DFT results

According to PBE, PbCdSe2 in R3m has a density of 5.729 g cm⁻³, an average nearest-neighbor distance ⟨dNN⟩ of 2.782 Å, an a-axis lattice constant of 4.431 Å, a c-axis lattice parameter of 48.86 Å and an average Se-site bond length (first coordination sphere) of 2.818 Å.
According to rSCAN, a free-standing 2D crystal of SnGeSeTe (uniaxially strained by -0.8% along a shortest lattice vector) has a computed electronic band gap of 0.67 eV.
At the HSE06 level, ZrPt3S4Se4 in P2/m shows a computed electronic band gap of 0.59 eV.
At the PBE level, SrCaMoWO8 in I-4 ((001) plane strained biaxially by +3%, remaining dimensions unchanged) (remark: doubtful) shows an effective mass of electrons of 3.01 m_0.
According to r2SCAN, Nb3Pb in Pm-3n (keeping the Nb3Al lattice) (remark: doubtful: the average over energy may be far from the value at the Fermi level itself, and can even change the other way) has a density of states within about 0.2 eV of the Fermi energy of 1.191 states/eV per atom.
At the PBEsol level, a sheet of HfSn2S4Se2 (+1.2% biaxial strain in its plane) (remark: doubtful) shows a VBM depth below vacuum of 6.50 eV.
At the PBE+D3 level, wurtzite CdSe (remark: without LO-TO splitting) shows a highest Γ-point phonon frequency of 194 cm^-1.
At the PBEsol level, GeSiO4 in P2_1/c shows a V/N of 8.7 Å3/atom.
At the r2SCAN level, Sc2CO in R-3m shows a V/N of 12.1 Å3/atom.
According to PBEsol, Al5BN6 in R3 ((0001) in-plane biaxial strain of +0.5%) has a hole conductivity effective mass (directional harmonic mean) of 0.677 m_0, a ΔE vs. the undeformed cell of 0.681 meV per atom and a mean in-plane stress (negative in compression) of 2.395 GPa.
According to PBEsol, Fe2Sn in Cmmm has a V/N of 14.0 Å3/atom. As measured, Fe2Sn (P63/mmc) has a volume of 13.45 Å³/atom (diffraction).
According to PBEsol, Y6ScGaN8 in C2/m (+3% strain along the [010] axis, no transverse cell relaxation) has an average nearest-neighbor distance ⟨dNN⟩ of 2.371 Å, a minimum first-shell distance around N of 2.308 Å and a largest N–ligand distance in the first coordination shell of 2.444 Å.
At the LDA level, Ti2SeS in Imm2 ((100) in-plane biaxial strain of -1.5%) (remark: doubtful) shows a density of states within about 0.2 eV of the Fermi energy of 0.189 states/eV per atom.
According to PW91, In3PAs2 in I-4m2 has a V/N of 28.3 Å3/atom.
According to LDA, hcp Zn in P6_3/mmc has a V/N of 13.6 Å3/atom. In the lab, it shows a volume of 15.21 Å³/atom (diffraction).
According to PBE, GeSi4C4Sn in Imm2 (-2% biaxial strain in the (001) plane) has a largest C–ligand distance in the first coordination shell of 1.955 Å and an ε⊥ (normal to the (001) plane) of 1.367 %.